Calculated properties

- marcasite-type RuSb2 (Pnnm), on the r2SCAN structure: DFT-HSE06 calculated smallest direct gap 0.90 eV [expt.: smallest direct gap = 0.79 eV (orthorhombic marcasite-type, single crystal, along c, infrared reflectivity)]
- spinel MnFe2O4 (Fd-3m): HSEsol calculated smallest direct gap 1.46 eV
- antifluorite potassium telluride, r2SCAN+rVV10 optimized structure: r2SCANh calculated smallest direct gap 3.18 eV
- CsCuS$_{6}$ (P$\bar{1}$, #2): r2SCAN+D4 calculated smallest direct gap 1.24 eV [expt.: band gap = 2.2 eV]
- Na2MnGe2Se6 (I4/mcm), on the r2SCAN+rVV10 structure: r2SCAN0 calculated smallest direct gap 3.30 eV
- silver iodide (AgI) (F$\bar{4}$3m, #216): HSE06+D3 calculated smallest direct gap 2.49 eV [expt.: band gap = 2.8 eV (zincblende)]
- cubic BAs (F-43m): r2SCAN0 calculated smallest direct gap 4.84 eV [expt.: smallest direct gap = 4.12 eV (zinc blende, 300 K, spectroscopic ellipsometry)]
- bixbyite indium oxide (Ia$\bar{3}$, #206): DFT-PBEsol calculated smallest direct gap 1.04 eV [expt.: optical gap = 3.75 eV (direct, undoped)]
- yellow-phase cesium tin iodide: DFT-PBEsol calculated smallest direct gap 1.99 eV
- copper aluminate spinel: DFT-HSE06 calculated smallest direct gap 2.86 eV
- beta-ruthenium tetraphosphide (P$\bar{1}$, #2), at the r2SCAN geometry: HISS calculated smallest direct gap 2.61 eV [expt.: band gap = 0.64 eV (h, triclinic, powder, 400 to 550 K, thermal gap, twice the resistivity activation energy, resistivity vs temperature)]
- cobalt diphosphide (CoP$_{2}$) (P2$_{1}$/c, #14), at the r2SCAN geometry: DFT-HSE06 calculated smallest direct gap 0.77 eV [expt.: band gap = 0.34 eV (powder, temperature dependence of resistivity)]